Simulation summary

formula  symmetry  case  theory  remark  average volume per atom [Å³ per atom]  experiment
tetragonal In₂AgPSe₂  No. 119  -0.5% biaxial strain in the (001) plane  optPBE-vdW  -  28.4  -
CsAg2F3  Immm  -  LDA  -  17.3  -
cubic SrO  No. 221  -  AM05  -  14.7  SrO (Fm-3m): volume 17.18 Å³/atom (diffraction)
orthorhombic Si₄GeSn₃  No. 25  at 0.5 GPa  SCAN+rVV10  -  24.9  -
Mo2CuGa  Pmmm  -  PBEsol  -  14.1  -
monoclinic Ga₂Sr₂O₅  No. 12  -  r2SCAN+D3(BJ)-ATM  -  13.4  -
hexagonal PdSrO₃  No. 186  -  TPSS  -  14.2  -
tetragonal Pd₇V  No. 139  +1% uniaxial strain along [110]  HSE06  -  14.6  -
Zn2Si  Fm-3m  -  HSE06  -  17.2  -
cubic Ni₇Ru  No. 225  -  PBEsol  -  10.8  -
cubic PdFe₄Cr  No. 216  -  HSE06  -  14.0  -
monoclinic BiSn₆Au₃Sb₂  No. 12  -1.5% uniaxial strain along [001]  r2SCAN  -  26.0  -
CdZn4Se4Te  Imm2  -  PBEsol  -  24.5  -
hexagonal SnNi₃  No. 194  -  LDA  -  12.1  volume 12.89 Å³/atom (diffraction)
rhombohedral Al₂NP  No. 160  at 7.5 GPa  PBEsol  -  14.1  -
orthorhombic AlMnF₅  No. 71  -  PBEsol  -  12.2  AlMnF5 (Cmcm): volume 12.03 Å³/atom (diffraction)
rhombohedral InScSSe  No. 160  -  MACE-MPA-0 (machine-learned potential)  -  24.6  -
Mg3CdHg2Se2Te4  P1  -  HSE06  -  32.1  -
MnFe2Pt  R-3m  -  HISS  not the ground state  14.7  -
cubic Cu₄CdCa  No. 216  -  r2SCAN  -  15.4  -
cubic InLa₇  No. 225  -  AM05  -  32.7  -
cubic AgBC₄N₄  No. 215  -  PBEsol  -  18.4  -
Hf2NbSe6  R-3  -  r2SCAN+D3(BJ)  -  23.9  -
tetragonal SnHgCu₂S₄  No. 121  -  PET-OMAD-S (machine-learned potential)  -  20.8  -
tetragonal Co₂GeS₄  No. 121  -  r2SCAN+rVV10  -  19.7  -
rhombohedral AlInS₃  No. 160  +2.25% biaxial strain in the (0001) plane  PET-OMat-S+D3(BJ) (machine-learned potential)  -  22.0  -
trigonal Mo₂W₂S₇Se  No. 156  -0.75% biaxial strain in the (0001) plane  SCAN+rVV10  -  18.1  -
rhombohedral HgMgNa₂F₆  No. 146  -  rev-vdW-DF2  -  13.9  -
tetragonal InO  No. 139  +1% biaxial strain in the (001) plane  PBEsol  -  18.4  -
tetragonal Zn₄CuAg  No. 123  -  HSE06  -  17.6  -
rhombohedral Al₂In₃As₅  No. 160  +1.5% uniaxial strain along [0001]  vdW-DF3-opt1  -  26.5  -
trigonal Zn₇HgSe₈  No. 156  -  Stillinger-Weber (force field)  -  23.4  -